PBEsol run on Li3Tl2Br5 (C2/m) finished: volume = 26.6 Å³/atom
MACE-MPA-0 (machine-learned potential) run on CaMgGe2Al (I-4m2) finished: volume = 21.5 Å³/atom
LDA run on MoO3 (P6_322) finished: volume = 11.5 Å³/atom; vs expt.: MoO3 (Pnma): volume 12.68 Å³/atom (diffraction)
MACE-MPA-0 (machine-learned potential) run on NbRuIrCo (Pmmm), -0.8% biaxial strain in the (001) plane finished: volume = 14.0 Å³/atom
HSE06 run on Hf2Ge (I4/mcm), +1% uniaxial strain along [110] finished: volume = 19.4 Å³/atom
rVV10 run on VZrS3Se (Cm) finished: volume = 21.2 Å³/atom
PBEsol run on Mg3SnSe4 (P4/mmm) finished: volume = 22.1 Å³/atom
PET-OMAD-S (machine-learned potential) run on VIr3 (Pm-3m) finished: volume = 13.6 Å³/atom; vs expt.: volume 13.85 Å³/atom (diffraction)
r2SCAN+SOC run on Hf2GaC (P6_3/mmc) finished: volume = 16.2 Å³/atom
r2SCAN-L run on Ga2SbBi (I-42d) finished: volume = 30.8 Å³/atom
PBEsol+D3(BJ) run on AlGaSSe2 (Cm) finished: volume = 20.8 Å³/atom
rVV10 run on Ta2SnVS8 (Pmm2) finished: volume = 20.8 Å³/atom
PBEsol run on Rb2SnZn2Te4 (C2/m) finished: volume = 33.1 Å³/atom
HSE12 run on W2GaC (P63/mmc), at 3 GPa finished: volume = 12.9 Å³/atom
LAK run on Al4PN3 (P-43m) finished: volume = 12.7 Å³/atom
r2SCAN run on CsPbO6I (P312), at 10 GPa finished: volume = 16.4 Å³/atom
PBEsol run on Ba3CaSbTe2Cl (Immm) finished: volume = 37.9 Å³/atom
SOGGA run on TiWSi2O8 (Imm2) (remark: doubtful) finished: volume = 9.3 Å³/atom
r2SCAN run on SrAg2GaZn (Imm2) finished: volume = 21.9 Å³/atom
PBEsol run on SrNiO3 (P6_3mc) finished: volume = 11.8 Å³/atom
PBEsol run on ordered In0.5Al0.5Te (C2/m) finished: volume = 35.2 Å³/atom
r2SCAN+rVV10 run on HgZn3S2Te2 (R3m) finished: volume = 25.0 Å³/atom
r2SCAN+rVV10 run on CrSi2 (Fddd), +3% biaxial strain in the (001) plane finished: volume = 11.9 Å³/atom; vs expt.: unstrained CrSi2 (P6422): volume 12.02 Å³/atom (diffraction)
BLYP run on CaIn2O4 (Cmcm) finished: volume = 13.8 Å³/atom
AM05 run on Au4In7Sb (P-43m) finished: volume = 23.7 Å³/atom
Stillinger-Weber (force field) run on Cd2HgTe3 (Cmc2_1) finished: volume = 33.9 Å³/atom
r2SCAN run on CaMgTl2BrCl5 (P1) (remark: doubtful) finished: volume = 27.5 Å³/atom
r2SCAN run on ceria (CeO2) (Fm-3m), -2.4% biaxial strain in the (001) plane finished: volume = 12.9 Å³/atom; vs expt.: unstrained CeO2 (Fm-3m): volume 13.18 Å³/atom (298 K, diffraction)
LAK run on NbRh2Pt (P4/mmm) finished: volume = 15.4 Å³/atom
PBEsol run on PdSnIn2 (Cmmm) finished: volume = 23.8 Å³/atom
PBEsol run on SrRuSi3 (I4mm) finished: volume = 17.8 Å³/atom
r2SCAN+D3(BJ) run on Bi2O2Se (I4/mmm), +0.5% uniaxial strain along [100] finished: volume = 18.3 Å³/atom; vs expt.: unstrained Bi2O2Se (I4/mmm): volume 18.49 Å³/atom (diffraction)